First-principles data

tetragonal Al<sub>5</sub>W<sub>2</sub>(100) surface (P4/mbm, no. 127) (13.7 Å film) was studied in HSE06, where its calculated bandgap equals 0.0 eV.

Gold on the zirconium site (Au<sub>Zr</sub>) in rhombohedral Al<sub>4</sub>C<sub>5</sub>Zr<sub>2</sub> (R-3m, no. 166) (1 in 8) was studied in PBEsol, where its density of states within about 0.4 eV of the Fermi energy equals 0.220 states/eV per atom.

tetragonal FeScSi (P4/nmm, no. 129) was studied in PET-OMat-S (machine-learned potential) (remark: without LO-TO splitting), where its highest-frequency Γ mode without LO–TO splitting equals 394 cm-1.

Within PBEsol, tin on the silicon site (Sn<sub>Si</sub>) (site 3 of 3) in monoclinic C<sub>4</sub>Ge<sub>3</sub>Si<sub>3</sub> (C2, no. 5) (1 in 15) is found to have a density of states within about 0.4 eV of the Fermi energy of 0.147 states/eV per atom.

Within HSE06, tantalum on the niobium site (Ta<sub>Nb</sub>) in alpha-NbPd<sub>3</sub> (1 in 9) is found to have a density of states within about 0.4 eV of the Fermi energy of 0.346 states/eV per atom.

Within r2SCAN, monoclinic CuPdTe<sub>4</sub> (P2/m, no. 10) is found to have a density of states within about 0.4 eV of the Fermi energy of 0.508 states/eV per atom.

monoclinic Ba<sub>2</sub>Sb<sub>2</sub>Sn (C2/m, no. 12) was studied in LDA, where its density of states within about 0.4 eV of the Fermi energy equals 0.430 states/eV per atom.

A (001) film of TaMoB (about 8 Å thick (on the ordered crystal's own axes)) was studied in HSE06, where its electron work function equals 3.8 eV.

orthorhombic Ge<sub>3</sub>Sn(010) surface (Imm2, no. 44) (20.5 Å film, hydrogen-capped) was studied in r²SCAN+D3(BJ), where its density of states within about 0.2 eV of the Fermi energy equals 0.023 states/eV per atom.

Within MACE-MPA-0 (machine-learned potential), rhombohedral CaIn<sub>8</sub>La<sub>2</sub>Y (R3m, no. 160) is found to have a ΔH<sub>f</sub> of -0.4 eV/atom.

TaSn2PtSe8 (Pm) was studied in HSE06+D3(BJ), where its density of states within about 0.4 eV of the Fermi energy equals 0.165 states/eV per atom.

Within LDA, trigonal Cu<sub>2</sub>Ni (P-3m1, no. 164) is found to have a density of states within about 0.2 eV of the Fermi energy of 0.586 states/eV per atom and an average band velocity magnitude at E<sub>F</sub> of 4.812 10⁵ m/s.

trigonal N<sub>4</sub>Nb<sub>2</sub>TaV (P3m1, no. 156) was studied in PBEsol, where its elastic tensor component C<sub>33</sub> equals 836.2 GPa, its elastic tensor component C<sub>44</sub> equals 237.5 GPa, its ν<sub>H</sub> equals 0.220, its aggregate compressional wave velocity V<sub>P</sub> equals 8.226 km/s, its polycrystalline transverse sound velocity equals 4.926 km/s and its θ<sub>D</sub> from elastic constants equals 750.1 K.

Within r2SCAN, orthorhombic RhScSi<sub>3</sub>(100) surface (Cmmm, no. 65) (3.9 Å film) is found to have a mean NN distance of 2.454 Å, a vertical distance between the film's topmost and bottommost nuclei of 2.809 Å and a smallest interatomic separation of 2.283 Å.

Within HSE06, hexagonal GeNSc<sub>2</sub>(10-10) surface (P6<sub>3</sub>/mmc, no. 194) (13.9 Å film) (remark: doubtful: it includes the strain energy of another functional's geometry) is found to have a γ<sub>surf</sub> of 1.9 J/m2.

Within r2SCAN, Fe substituting for Ir in IrGaAl4 (Fddd) (1 in 4) is found to have a unit cell dimension a of 8.410 Å, a lattice parameter b of 8.423 Å, a unit cell dimension c of 11.68 Å, an average of the 8 shortest interatomic distances from the doping site of 2.418 Å and a change in average atomic volume of -1.275 %.

La3GaSi (P21/m) was studied in PBEsol, where its mean atomic volume equals 26 A^3/atom.

Within PET-OMat-S (machine-learned potential), the (100) surface of Pd5Au7 (C2/m) (19.3 Å film) is found to have a γ<sub>surf</sub> of 1.2 J/m2.

Within HSE06, M-YTaO4 (C2/c) is found to have a mean atomic volume of 12 A^3/atom. Experiment gives YTaO4 (P2/c) a volume of 12.21 Å³/atom (diffraction).

Within HSE06, orthorhombic Cu<sub>2</sub>Y<sub>3</sub>(110) surface (Cmmm, no. 65) (4.2 Å film) (remark: doubtful: it includes the strain energy of another functional's geometry) is found to have a γ<sub>surf</sub> of 1.2 J/m2.

The (110) surface of CuTeSe (P213) (8.9 Å film) was studied in HSEsol, where its electron work function equals 5.4 eV.

trigonal CInNZr<sub>3</sub> (P-3m1, no. 164) was studied in HSE06, where its density of states within about 0.4 eV of the Fermi energy equals 0.311 states/eV per atom.

Within HSE06, tetragonal Al<sub>5</sub>Ir<sub>4</sub>Nb (P4/mmm, no. 123) is found to have a density of states within about 0.4 eV of the Fermi energy of 0.184 states/eV per atom.

Within LDA, tetragonal RbSbSr(100) surface (P4/nmm, no. 129) (11.2 Å film) is found to have an electron affinity of 2.5 eV.